Task: estimate the GGA-PBEsol result for a two-dimensional crystal of HfSSe (-1% in-plane biaxial strain) (remark: without LO-TO splitting).
Answer: highest zone-center phonon frequency 316 cm-1

Q: What does PET-OMAD-S (machine-learned potential) give for ZrTiO4 (Cmmm, No. 65) (+1.6% (100) biaxial strain, out-of-plane dimension fixed) (remark: without LO-TO splitting)?
A: The highest zone-center phonon frequency is 740 cm-1.
As measured, unstrained ZrTiO4 (alloy, Pbcn) has a highest zone-centre phonon of 799 cm⁻¹ (Raman spectroscopy).

Task: estimate the PET-MAD-S 1.6+D3(BJ) (machine-learned potential) result for Ba2SnPbO6 (Fm-3m, No. 225) (+2% (001) biaxial strain, out-of-plane dimension fixed) (remark: without LO-TO splitting).
Answer: highest zone-center phonon frequency 688 cm-1

Task: estimate the rev-vdW-DF2 result for Ge2SiC (P-6m2, No. 187) (remark: without LO-TO splitting).
Answer: highest zone-center phonon frequency 486 cm-1

Q: What does GGA-PBEsol give for RuFe3Si4 (R3, No. 146) (-0.5% biaxial strain parallel to (0001)) (remark: without LO-TO splitting)?
A: The highest zone-center phonon frequency is 476 cm-1.

Task: estimate the GGA-PBEsol result for WO3 (Pm-3m) (-1% biaxial strain in the (110) plane) (remark: without LO-TO splitting).
Answer: highest zone-center phonon frequency 624 cm-1

Q: What does PET-MAD-S 1.6 (machine-learned potential) give for Li4Br3Cl (Pm-3m, No. 221) (remark: without LO-TO splitting)?
A: The highest zone-center phonon frequency is 222 cm-1.

Task: estimate the PET-OMat-S (machine-learned potential) result for Hf3Ti2WN6 (Pm, No. 6) (remark: without LO-TO splitting).
Answer: highest zone-center phonon frequency 600 cm-1

Q: What does PET-OMat-S (machine-learned potential) give for CsCl-type MnPt (remark: not the ground state; without LO-TO splitting)?
A: The highest zone-center phonon frequency is 194 cm-1.

Q: What does GFN1-xTB (tight binding) give for WMoSe4 (P-6m2) (-1.5% biaxial strain in the (0001) plane) (remark: without LO-TO splitting)?
A: The highest zone-center phonon frequency is 311 cm-1.

Q: What does MACE-MPA-0 (machine-learned potential) give for SnO2 (Pbcn, No. 60) (at the lattice parameters of TiO2) (remark: without LO-TO splitting)?
A: The highest zone-center phonon frequency is 837 cm-1.
In experiments on unstrained SnO2 (rutile, P42/mnm), the highest zone-centre phonon is 776 cm⁻¹ (single crystal, B2g, Raman).

Task: estimate the GGA-PBEsol result for Cu3Sn (P63/mmc, No. 194) (-1.5% axial strain in the [1-100] direction) (remark: doubtful: the k-mesh, or the interpolation on it, may be too coarse; without LO-TO splitting).
Answer: highest zone-center phonon frequency 228 cm-1

Task: estimate the GGA-PBE result for quartz (SiO2) (P3221, No. 154) (remark: without LO-TO splitting).
Answer: highest zone-center phonon frequency 1130 cm-1
In experiments on it, the highest zone-centre phonon is 1157 cm⁻¹ (1.5 K, infrared reflectivity fit).

Task: estimate the PET-OMAD-S (machine-learned potential) result for Ag3I2Br (P-6m2, No. 187) (remark: without LO-TO splitting).
Answer: highest zone-center phonon frequency 114 cm-1

Q: What does PET-OMat-S (machine-learned potential) give for As3SbSeTe5 (Cm, No. 8) (remark: without LO-TO splitting)?
A: The highest zone-center phonon frequency is 208 cm-1.

Task: estimate the SevenNet-l3i5 (machine-learned potential) result for Ba3HfZr2O9 (P4/mmm) (remark: without LO-TO splitting).
Answer: highest zone-center phonon frequency 696 cm-1